Hf3TaNb2Au2 in I4mm / PBEsol / average volume per atom 18.6 Å³ per atom
trigonal GaSbSn in P-3m1, ε = +3% along [1-100], all other strain components zero / LDA / DOS near EF (about ±0.2 eV) 0.038 states/eV per atom / strain energy per atom 7.167 meV atom⁻¹ / uniaxial tensile stress (negative in compression) 2.478 GPa
monoclinic Te2W in C2/m / r2SCAN+rVV10 / minimum W–neighbor distance d_min 2.708 Å
tetragonal AgMgSn2Sr in I-4m2, uniaxially strained by +3% along [001] / SevenNet-l3i5 (machine-learned potential) / strain energy per atom 2.736 meV atom⁻¹ / uniaxial tensile stress (negative in compression) 1.076 GPa
AlSiP in Cm / r²SCAN / computed band gap Eg 1.28 eV
cubic CoInMn2 in F-43m, -1.5% equibiaxial strain in (111), other strain components zero / LDA (remark: not the ground state) / net spin moment 1.89 μ_B/atom [expt.: unstrained CoInMn2 (F-43m): saturation moment per atom 0.475 μB (polycrystal, 5 K, SQUID)]
monoclinic Br2Cl2CsOTa in C2 / PBEsol / CBM effective mass 1.44 m₀
orthorhombic B2CrMn in Amm2 / r²SCAN / E_f -0.44 eV/atom